Simulation summary

| Crystal | Space group | Case | Functional | Volume [Å³ per atom] | measured |
|---|---|---|---|---|---|
| orthorhombic BiTaF8 | Cmmm, No. 65 | - | PBE+D3(BJ) | 13.9 | - |
| MoGeSi | P4/mmm | +1.5% biaxial strain in the (001) plane | DFT (PBE) | 14.8 | - |
| rhombohedral ordered In0.5Ga0.5Se | R3m, No. 160 | +3% uniaxial strain along [1-100] | DFT (LDA) | 26.1 | - |
| T′-La4Ni3O8 | - | - | DFT (PBE) | 13.8 | volume 13.72 Å³/atom (diffraction) |
| tetragonal La2FeAlO6 | P4/mmm, No. 123 | - | MACE-MPA-0 (machine-learned potential) | 11.7 | - |
| rhombohedral Au4InBi | R3, No. 146 | +1.5% uniaxial strain along [0001] | DFT (LDA) | 19.9 | - |
| Ta3NbC4 | Pmmm | -0.75% uniaxial strain along [001] | PET-MAD-S 1.6 (machine-learned potential) | 11.1 | - |
| cubic RuFeNiAl | F-43m, No. 216 | +0.8% uniaxial strain along [111] | MACE-MPA-0 (machine-learned potential) | 12.9 | - |
| tetragonal LaIr2Si2 | I4/mmm, No. 139 | - | SCAN | 17.2 | volume 17.18 Å³/atom (diffraction) |
| monoclinic NbMoPt2 | Pm, No. 6 | -1% biaxial strain in the (001) plane | DFT (PBEsol) | 15.3 | - |
| hcp Zn | - | - | DFT (PBEsol) | 14.2 | volume 15.21 Å³/atom (diffraction) |
| tetragonal Ba2Ni2OS2F2 | I4/mmm, No. 139 | - | DFT (PBEsol) | 16.2 | - |
| rhombohedral TiMo | R-3m, No. 166 | - | DFT (PBEsol) | 15.7 | - |
| hexagonal WS3 | P6/mmm, No. 191 | - | GFN1-xTB (tight binding) | 27.6 | - |
| monoclinic Ag2SiTe3 | Cc, No. 9 | - | DFT (PBEsol) | 29.3 | - |
| trigonal ordered Si0.5Ge0.5 | P3m1, No. 156 | at 4 GPa | PET-MAD-S 1.6 (machine-learned potential) | 20.5 | - |
| cubic ordered V3Sn0.5Ge0.5 | Pm-3, No. 200 | +1.5% biaxial strain in the (001) plane | DFT (PBE) | 14.6 | - |
| cubic AlP | Pa-3, No. 205 | - | DFT (PBEsol) | 18.6 | - |
| rhombohedral WTeS6 | R-3, No. 148 | - | PET-OMAD-S (machine-learned potential) | 20.4 | - |
| tetragonal SrBaRu2O6 | P4/mmm, No. 123 | - | MACE-MPA-0 (machine-learned potential) | 13.0 | - |
| orthorhombic ordered CrP0.5As0.5 | Pmn2_1, No. 31 | +2% uniaxial strain along [010] | DFT (PBE) | 13.4 | - |
| rhombohedral Au4C3 | R-3m, No. 166 | - | DFT (PBE) | 14.9 | - |
| trigonal ordered W0.5Mo0.5Se2 | P-3m1, No. 164 | at 6 GPa | GFN1-xTB (tight binding) | 17.7 | - |
| CaCdO2 | P4/mmm | +2.4% biaxial strain in the (001) plane | DFT (PBE) | 14.3 | - |